First-principles data

formula  symmetry  system  measured  theory  remark  result
B1 TlCl  -  -  TlCl (Pm-3m): volume 29.68 Å³/atom (diffraction)  DFT (r2SCAN)  -  mean atomic volume 33.2 Å^3/atom
Hg3SeTe2  P-3m1  -  -  DFT (PBE)  -  mean atomic volume 27.7 Å^3/atom
HfW  Pm-3m  -  -  WC  -  mean density of states in a window of roughly ±0.2 eV centred on EF 1.567 states/eV per atom; average band velocity magnitude at EF 5.028 10⁵ m/s
ZrTa2Mo  P2/m  at p = 10 GPa  -  DFT (PBE)  -  mean atomic volume 17.6 Å^3/atom
ZnSiN2  P3m1  at p = 3 GPa  -  DFT (LDA)  -  mean atomic volume 10.1 Å^3/atom
rocksalt InN  Fm-3m  -  InN (P63mc): volume 15.39 Å³/atom (diffraction)  optB88-vdW  -  mean atomic volume 13.2 Å^3/atom
Zn2HfSnO6  R3  +0.5% uniaxial strain along [11-20]  -  HSE06@PBE  -  calculated minimum vertical band gap 4.545 eV
TaNb2CN2  Immm  ε_[010] = +0.5%, uniaxial  -  DFT (PBEsol)  -  maximum first-shell C–neighbour separation r_max 2.210 Å; mean transverse normal strain -0.076 %
Ba2TiZrO6  P4/mmm  +2% uniaxial strain along [100], other dimensions held  -  DFT (r2SCAN)  doubtful  hole eff. mass (directional harmonic avg.) 1.372 m0
CdHg4Se5  I-4m2  -  -  PET-OMAD-S (machine-learned potential)  -  mean atomic volume 28.7 Å^3/atom
AuGa3  I4/mmm  -  -  DFT (PBEsol)  -  formation energy from the elements -0.04 eV atom⁻¹
Cs4PCl  P-6m2  -  -  DFT (PBEsol)  -  mean atomic volume 38.8 Å^3/atom
YSc4GaN6  C2  at the lattice parameters of YSc4InN6  -  DFT (PBE)  -  avg. NN distance rNN 2.253 Å; average of the 6 shortest interatomic distances from the Ga site 2.312 Å
CdGa2GeN4  I-4  -  -  DFT (PBEsol)  -  unit-cell edge length a 4.591 Å; cell length c 9.240 Å; ρ 6.488 g/cc; avg. NN distance rNN 1.943 Å; distance from germanium to the closest atom in its first coordination shell 1.886 Å; maximum first-shell Ge–neighbour separation r_max 1.886 Å
TaWSe3Te  P3m1  +2% uniaxial strain along [1-100]  -  rev-vdW-DF2  -  mean density of states in a window of roughly ±0.2 eV centred on EF 0.580 states/eV per atom; strain energy Es 3.390 meV atom⁻¹; uniaxial stress σ (positive in tension) 2.580 GPa
ordered GeS0.25Se0.25Te0.5  Pm  -  -  optB88-vdW  -  compression modulus 34 GPa